{"formula": "SnTe₂", "sg": "P-3m1, no. 164", "case": "(01-12) slab", "xc": "vdW-DF3-opt2", "surface energy [J/m^2]": 0.34}
{"formula": "HfTaN", "sg": "P-3m1, no. 164", "xc": "r²SCAN", "B0 [GPa]": 240}
{"formula": "MgZnGa", "sg": "C2/m, no. 12", "case": "(11-2) slab", "xc": "r²SCAN", "WF [eV]": 3.97}
{"formula": "Zr₅SiSb₃", "sg": "P6₃/mcm, no. 193", "case": "(10-10) slab", "xc": "r²SCAN", "surface energy [J/m^2]": 1.19}
{"formula": "MgNi₂₇Si₂₆", "sg": "Pm-3m, no. 221", "case": "(210) slab, ISPIN = 1", "xc": "r²SCAN", "surface energy [J/m^2]": 0.80}
{"formula": "Ti₃AlB₄", "sg": "Pmmm, no. 47", "xc": "r2SCAN+rVV10", "volume [Å3/atom]": 10.2}
{"formula": "Sr2PbO4", "sg": "Pbam", "xc": "an optimally tuned hybrid with spin-orbit coupling", "calculated band gap [eV]": 3.11, "experiment": "band gap 1.75 eV (orthorhombic Pbam, powder, 300 K, UV-Vis diffuse reflectance)"}
{"formula": "olivine-type Ca₂SiS₄", "case": "(201) slab", "xc": "r²SCAN", "surface energy [J/m^2]": 0.58}
{"formula": "Na₃LuF₆", "sg": "R3, no. 146", "xc": "DD-r2SCANH with spin-orbit coupling", "calculated band gap [eV]": 12.82}
{"formula": "RbYMnWO₆", "sg": "P2₁, no. 4", "xc": "r2SCAN+U", "calculated smallest direct band-gap energy Eg,dir [eV]": 2.69}
{"formula": "Pd2InAl", "sg": "P4/mmm", "xc": "r²SCAN", "net magnetization [μB per atom]": 0.00}
{"formula": "ordered ZnSiSb₁.₅P₀.₅", "sg": "C2, no. 5", "case": "(101) slab", "xc": "r²SCAN", "surface energy [J/m^2]": 0.67}